Simulation summary

Compound, Symmetry, System, Method, Remark, Result, expt.
2H-stannic sulfide, P-3m1, -, rev-vdW-DF2, -, mean κ_lat (T = 300 K) 9.503 W/m·K; lattice thermal conductivity perpendicular to the c axis at 300 K 13.18 W/m·K; orientation-averaged phonon thermal conductivity at 300 K for isotopically pure material 9.689 W/m·K, "SnS2 (P-3m1): thermal conductivity = 3.45 W/(m K) (nanostructure, 16 nm, in the basal plane, 295 K, microfabricated thermoelectric measurement platform)"
CoIr7, Fm-3m, -, r2SCAN+SOC, -, total magnetic moment per atom 0.41 μB per atom, -
Mg2IrAl3, P63/mmc, -, optB86b-vdW, -, enthalpy of formation -0.44 eV atom⁻¹, -
tantalum molybdenum zinc carbide Ta3MoZn2C2, P3m1, -, MACE-MPA-0 (machine-learned potential), without LO-TO splitting, highest Γ-point phonon frequency 520 cm⁻¹, -
orthorhombic perovskite lanthanum gallium oxide, -, -0.75% biaxial strain in the (001) plane, r2SCAN, -, ΔE vs. the undeformed cell 1.212 meV per atom; avg. in-plane stress (+ = tension) -2.227 GPa, -
Au5Al, P4/mmm, -, PBEsol, -, enthalpy of formation -0.16 eV atom⁻¹, -
ZrCu6Al intermetallic, P4/mmm, -, PBEsol, -, density of states within about 0.2 eV of the Fermi energy 0.572 states/eV per atom, -
ordered Zr0.5Ti0.5Te2, P2/m, -, LDA, without LO-TO splitting, highest Γ-point phonon frequency 254 cm⁻¹, -
Ti2W2Co2CuPt, Fmmm, -, LDA, -, density of states within about 0.4 eV of the Fermi energy 0.897 states/eV per atom; alloy formation enthalpy from the Pmmm parent compounds TiWCoPt and TiWCoCu 14.35 meV per atom, -
Ti2SSeTe2, P3m1, on the lattice of Hf2SSeTe2, HSE06+D3(BJ), -, calculated band gap E_g 0.00 eV, -
Y2Hf2Ru3Ir intermetallic, I4mm, -, MACE-MPA-0 (machine-learned potential), -, enthalpy of formation -0.67 eV atom⁻¹, -
InAl2P2As, P3m1, +3% biaxial strain in the (10-10) plane, LDA, -, calculated smallest direct gap 0.412 eV, -